Task: estimate the GAM result for the CoPd3(11-20) surface (#166) (5.4 Å thick layer).
Answer: surface energy 1.42 J/m2

Task: estimate the HSE result for neutral v_Hg (site 2 of 2) in ordered Cd0.25Hg0.75S0.5Te0.5 (#38) (vs. pure elements, 32 atoms/cell) (remark: doubtful: it includes the strain energy of another functional's geometry).
Answer: defect formation energy 1.96 eV

Task: estimate the TASK result for RbAu3Si (#160) (remark: doubtful: the gap is so narrow that the bands may be inverted).
Answer: hole mass (harmonic mean over directions) 0.285 m_e

Task: estimate the TM result for a (001) film of Ba2LaO3 (about 12 Å thick (on the ordered crystal's own axes), with Ca for the outermost Ba).
Answer: density of states within about 0.2 eV of the Fermi level 0.368 states/eV per atom

Q: What does mBJ give for Cr substituting for Ti in half-Heusler TiPtGe (F-43m) (25% Cr)?
A: The net spin moment of the cell is 2 μB and the largest spin moment on one atom is 2.143 μB.

Task: estimate the PET-OMat-S (machine-learned potential) result for Ca3NiIn3Ge2 (#189).
Answer: energy of formation -0.48 eV/atom

Q: What does MACE-MPA-0 (machine-learned potential) give for MgZn2O3 (P-3m1)?
A: The energy of formation is -1.90 eV/atom.

Q: What does rMS-RPBEl give for the LiCaBi(100) surface (#62) (3.8 Å thick layer)?
A: The electron affinity is 1.69 eV.

Task: estimate the r2SCAN+SOC result for the (010) surface of IrSi (P21/c) (6.8 Å film).
Answer: calculated band gap 0.00 eV

Q: What does PBEsol+DMFT give for Fe2Co2PtNi (P-3m1)?
A: The largest lasting moment of a d shell in the paramagnet is 2.446 μB and the largest instantaneous moment of a d shell is 2.706 μB.

Task: estimate the r²SCAN result for the Ta2NiGe(100) surface (#11) (9.6 Å thick layer).
Answer: density of states within about 0.2 eV of the Fermi level 0.733 states/eV per atom

Q: What does HSE06+D3 give for a sheet of ScI3 (R-3) (3 layers)?
A: The calculated band gap is 3.26 eV.

Q: What does SevenNet-l3i5 (machine-learned potential) give for VAu3 (#129) (remark: doubtful: it relaxed to a cell whose proportions differ from the given one's by over 8%)?
A: The energy of formation is 0.01 eV/atom.

Q: What does HSE give for CaMgAgGaSe4 (I-4)?
A: The density is 4.153 g/cm³, the mean distance to the nearest neighbour is 2.531 Å, the lattice constant a is 6.227 Å, the lattice constant c is 11.50 Å, the mean distance from Mg to its 4 nearest neighbours is 2.568 Å and the mean distance from Ca to its 4 nearest neighbours is 2.825 Å.

Task: estimate the HSE result for Ni_Pd in Ca5Pd2Ge (#69) (substituted fraction x = 1/8).
Answer: density of states within about 0.4 eV of the Fermi level 0.438 states/eV per atom

Q: What does r²SCAN give for YScGa (#129)?
A: The density of states within about 0.2 eV of the Fermi level is 1.150 states/eV per atom.

Task: estimate the DFT-LDA result for Ba3ZnN2O (#123).
Answer: calculated widest gap near the Fermi level 0.345 eV and calculated gap between filled and empty levels 0.345 eV

Task: estimate the HISS result for the (10-10) surface of YCu3Ga2 (P63/mmc) (10.6 Å film).
Answer: work function 4.28 eV

Task: estimate the optPBE-vdW result for CaCo2As2 (#129).
Answer: density of states within about 0.2 eV of the Fermi level 0.611 states/eV per atom, spin polarisation near the Fermi level 10.78 % and largest spin moment on one atom 0.506 μB
Experiment gives CaCo2As2 (I4/mmm) an ordered moment of 0.37 μB (for Co, 10 K, saturation magnetisation).

Task: estimate the HSE result for alpha-cristobalite BeF2 (P41212).
Answer: lattice constant a 4.843 Å, lattice constant c 6.685 Å, density 1.992 g/cm³, mean distance to the nearest neighbour 1.546 Å and shortest distance between two atoms 1.546 Å
Measurements on BeF2 (amorphous) find a density of 1.986 g/cm³ (298 K).

Q: What does HSE06+D3 give for ordered In0.25Ga0.75Se0.75S0.25 (#6)?
A: The volume is 25.5 Å³/atom.

Q: What does rMGGAC give for InB4Sb5 (#8)?
A: The density of states within about 0.4 eV of the Fermi level is 0.068 states/eV per atom.

Task: estimate the GGA-PBEsol result for the ScHfCo2(110) surface (#123) (8.8 Å thick layer).
Answer: surface energy 1.87 J/m2

Task: estimate the SCAN+rVV10 result for Pt3Te2 (#155).
Answer: density of states within about 0.2 eV of the Fermi level 0.313 states/eV per atom

Q: What does N12 give for the ordered In0.5Al0.5P(110) surface (#122) (8.0 Å thick layer)?
A: The ionization energy is 5.40 eV.

Task: estimate the MEAM (force field) result for PdNi4 (I4/mmm).
Answer: bulk modulus 187 GPa

Task: estimate the MACE-MPA-0 (machine-learned potential) result for Ge_Al (site 3 of 4) in CdAl4As4S (#160) (substituted fraction x = 1/16).
Answer: substitution energy 0.88 eV

Q: What does DFT-LDA give for the Ca6ZnGa(100) surface (#139) (10.5 Å thick layer)?
A: The work function is 2.87 eV.

Q: What does r2SCAN+SOC give for purple plague (AuAl2) (#225)?
A: The energy of formation is -0.54 eV/atom.
In the lab, it shows a formation enthalpy of -30.2 kcal/mol (298 K).

Task: estimate the r²SCAN result for Cu4Al4Te3SeS4 (P1) (remark: doubtful).
Answer: hole mass (harmonic mean over directions) 0.590 m_e

Task: estimate the r²SCAN result for bcc strontium.
Answer: density of states within about 0.4 eV of the Fermi level 1.462 states/eV per atom

Q: What does HSE12 give for the Sc4Zn3Al(11-20) surface (#166) (7.0 Å thick layer)?
A: The density of states within about 0.2 eV of the Fermi level is 0.577 states/eV per atom.